Crystal & Space group & Functional & Volume [Å³/atom] & observed \\
\hline
rock salt RbI & - & MS2 & 51 & volume = 49.21 Å³/atom (diffraction) \\
Zn₆STe₅ & Cm, no. 8 & Stillinger-Weber (force field) & 27 & - \\